X2 phase yttrium oxyorthosilicate by r2SCAN meta-GGA => highest phonon frequency 1049 cm-1, highest longitudinal phonon frequency at gamma 1049 cm-1, mean phonon frequency 410 cm-1, Debye temperature of the mean phonon frequency 787 K, widest phonon gap 241 cm-1, zero point energy 76.3 meV/atom
MgBe2Te3 in Cc by r²SCAN+rVV10 => highest phonon frequency 488 cm-1, highest longitudinal phonon frequency at gamma 470 cm-1, mean phonon frequency 233 cm-1, Debye temperature of the mean phonon frequency 447 K, widest phonon gap 105 cm-1, zero point energy 43.3 meV/atom
VCaTeO6 in P-31c, No. 163 by r2SCAN meta-GGA => highest phonon frequency 743 cm-1, highest longitudinal phonon frequency at gamma 743 cm-1, mean phonon frequency 386 cm-1, Debye temperature of the mean phonon frequency 740 K, widest phonon gap 7 cm-1, zero point energy 71.7 meV/atom
InCuPr in P-62m, No. 189 by r2SCAN meta-GGA => highest phonon frequency 178 cm-1, mean phonon frequency 106 cm-1, Debye temperature of the mean phonon frequency 204 K, widest phonon gap 13 cm-1, zero point energy 19.7 meV/atom, isochoric specific heat at 298 K 0.229 J/(g K)
CdSn2F6·6H2O in P-1, No. 2 by r²SCAN+rVV10 => highest phonon frequency 3538 cm-1, highest longitudinal phonon frequency at gamma 3538 cm-1, mean phonon frequency 908 cm-1, Debye temperature of the mean phonon frequency 1742 K, widest phonon gap 1655 cm-1, zero point energy 168.8 meV/atom
LVOP (LiVO(PO4)) in Pnma, No. 62 by r²SCAN+U => highest phonon frequency 1204 cm-1, highest longitudinal phonon frequency at gamma 1204 cm-1, mean phonon frequency 480 cm-1, Debye temperature of the mean phonon frequency 921 K, widest phonon gap 169 cm-1, zero point energy 89.3 meV/atom
AlCa2SbO6 in P21/c, No. 14 by r2SCAN meta-GGA => highest phonon frequency 791 cm-1, highest longitudinal phonon frequency at gamma 787 cm-1, mean phonon frequency 378 cm-1, Debye temperature of the mean phonon frequency 724 K, widest phonon gap 44 cm-1, zero point energy 70.2 meV/atom
Tl6SeI4 in P4/mnc by r²SCAN+rVV10 => highest phonon frequency 144 cm-1, highest longitudinal phonon frequency at gamma 141 cm-1, mean phonon frequency 56 cm-1, Debye temperature of the mean phonon frequency 107 K, widest phonon gap 22 cm-1, zero point energy 10.4 meV/atom
diindium trisulfide (In2S3) in I41/amd, No. 141 by r2SCAN meta-GGA => highest phonon frequency 365 cm-1, mean phonon frequency 191 cm-1, Debye temperature of the mean phonon frequency 366 K, widest phonon gap 7 cm-1, zero point energy 35.4 meV/atom, isochoric specific heat at 298 K 0.352 J/(g K)
AlPO4 in P21 by r2SCAN meta-GGA => highest phonon frequency 1282 cm-1, highest longitudinal phonon frequency at gamma 1282 cm-1
Ca2CoTeO6 in P21/c by r²SCAN+U => highest phonon frequency 730 cm-1, highest longitudinal phonon frequency at gamma 718 cm-1, mean phonon frequency 347 cm-1, Debye temperature of the mean phonon frequency 666 K, widest phonon gap 45 cm-1, zero point energy 64.6 meV/atom
GaScZn3O6 in R3m, No. 160 by r2SCAN meta-GGA => highest phonon frequency 695 cm-1, highest longitudinal phonon frequency at gamma 676 cm-1, mean phonon frequency 346 cm-1, Debye temperature of the mean phonon frequency 663 K, widest phonon gap 0 cm-1, zero point energy 64.3 meV/atom
ScK2Si4O10F in I4/m, No. 87 by r2SCAN meta-GGA => highest phonon frequency 1174 cm-1, highest longitudinal phonon frequency at gamma 1168 cm-1, mean phonon frequency 460 cm-1, Debye temperature of the mean phonon frequency 883 K, widest phonon gap 188 cm-1, zero point energy 85.6 meV/atom
NbCu3O4 in I-42m, No. 121 by r2SCAN meta-GGA (remark: has imaginary modes; may be too low, without LO-TO splitting) => highest phonon frequency 703 cm-1
gallium(III) iodide (GaI3) in P21/c, No. 14 by r²SCAN+rVV10 => highest phonon frequency 275 cm-1, highest longitudinal phonon frequency at gamma 275 cm-1, mean phonon frequency 98 cm-1, Debye temperature of the mean phonon frequency 189 K, widest phonon gap 47 cm-1, zero point energy 18.3 meV/atom
Y4GeTe4 in C2/m, No. 12 by r²SCAN+rVV10 (remark: may be too low, without LO-TO splitting) => highest phonon frequency 212 cm-1
NpNa3O4 in Fmmm, No. 69 by r2SCAN meta-GGA => highest phonon frequency 721 cm-1, highest longitudinal phonon frequency at gamma 721 cm-1, mean phonon frequency 278 cm-1, Debye temperature of the mean phonon frequency 533 K, widest phonon gap 26 cm-1, zero point energy 51.7 meV/atom
Ca3Si2As4 in C2/c, No. 15 by r2SCAN meta-GGA => highest phonon frequency 494 cm-1, mean phonon frequency 194 cm-1, Debye temperature of the mean phonon frequency 372 K, widest phonon gap 69 cm-1, zero point energy 36.1 meV/atom, isochoric specific heat at 298 K 0.432 J/(g K)
Cu2LaO4 in C2/c, No. 15 by r2SCAN meta-GGA => highest phonon frequency 624 cm-1, highest longitudinal phonon frequency at gamma 621 cm-1, mean phonon frequency 326 cm-1, Debye temperature of the mean phonon frequency 624 K, widest phonon gap 0 cm-1, zero point energy 60.5 meV/atom
Rb2SiS3 in C2/m, No. 12 by r²SCAN+rVV10 => highest phonon frequency 626 cm-1, highest longitudinal phonon frequency at gamma 626 cm-1, mean phonon frequency 201 cm-1, Debye temperature of the mean phonon frequency 385 K, widest phonon gap 92 cm-1, zero point energy 37.3 meV/atom
GaInSiF6 in P3m1, No. 156 by r2SCAN meta-GGA => highest phonon frequency 775 cm-1, highest longitudinal phonon frequency at gamma 775 cm-1, mean phonon frequency 285 cm-1, Debye temperature of the mean phonon frequency 547 K, widest phonon gap 156 cm-1, zero point energy 53.0 meV/atom
BaH2 in Pnma by r2SCAN meta-GGA => highest phonon frequency 1027 cm-1, highest longitudinal phonon frequency at gamma 1027 cm-1, mean phonon frequency 501 cm-1, Debye temperature of the mean phonon frequency 961 K, widest phonon gap 372 cm-1, zero point energy 93.2 meV/atom
CoYSi2 in Cmcm, No. 63 by r2SCAN meta-GGA => highest phonon frequency 430 cm-1, mean phonon frequency 233 cm-1, Debye temperature of the mean phonon frequency 446 K, widest phonon gap 0 cm-1, zero point energy 43.3 meV/atom, isochoric specific heat at 298 K 0.435 J/(g K)
AgLaBaO3 in P21/m, No. 11 by r2SCAN meta-GGA => highest phonon frequency 601 cm-1, highest longitudinal phonon frequency at gamma 600 cm-1, mean phonon frequency 220 cm-1, Debye temperature of the mean phonon frequency 422 K, widest phonon gap 22 cm-1, zero point energy 40.9 meV/atom
Au3O8C2 in P21/c, No. 14 by r2SCAN meta-GGA (remark: may be too low, without LO-TO splitting) => highest phonon frequency 1487 cm-1
BaCo3O6 in C2/m by r²SCAN+U => highest phonon frequency 673 cm-1, highest longitudinal phonon frequency at gamma 672 cm-1, mean phonon frequency 415 cm-1, Debye temperature of the mean phonon frequency 797 K, widest phonon gap 0 cm-1, zero point energy 77.3 meV/atom
LaAlTe2 in Pm by r²SCAN+rVV10 => highest phonon frequency 298 cm-1, highest longitudinal phonon frequency at gamma 292 cm-1, mean phonon frequency 132 cm-1, Debye temperature of the mean phonon frequency 252 K, widest phonon gap 28 cm-1, zero point energy 24.5 meV/atom
ordered SnSe0.8S0.2 in C2/m, No. 12 by r²SCAN+rVV10 (remark: may be too low, without LO-TO splitting) => highest phonon frequency 195 cm-1
Al8Fe4U in I4/mmm, No. 139 by r2SCAN meta-GGA => highest phonon frequency 402 cm-1, mean phonon frequency 243 cm-1, Debye temperature of the mean phonon frequency 467 K, widest phonon gap 0 cm-1, zero point energy 45.2 meV/atom, isochoric specific heat at 298 K 0.423 J/(g K)
InTe in P-6m2 by r²SCAN+rVV10 => highest phonon frequency 206 cm-1, mean phonon frequency 106 cm-1, Debye temperature of the mean phonon frequency 204 K, widest phonon gap 34 cm-1, zero point energy 19.8 meV/atom, isochoric specific heat at 298 K 0.200 J/(g K) [measured: InTe (I4/mcm): Debye temperature 169 K (single crystal, calorimetric, T^3 term of the specific heat)]
Se2S in P21 by r²SCAN+rVV10 => highest phonon frequency 359 cm-1, highest longitudinal phonon frequency at gamma 352 cm-1, mean phonon frequency 164 cm-1, Debye temperature of the mean phonon frequency 315 K, widest phonon gap 78 cm-1, zero point energy 30.5 meV/atom
La3Gd5O12 in I212121 by r2SCAN meta-GGA => highest phonon frequency 565 cm-1, highest longitudinal phonon frequency at gamma 561 cm-1, mean phonon frequency 273 cm-1, Debye temperature of the mean phonon frequency 523 K, widest phonon gap 38 cm-1, zero point energy 50.7 meV/atom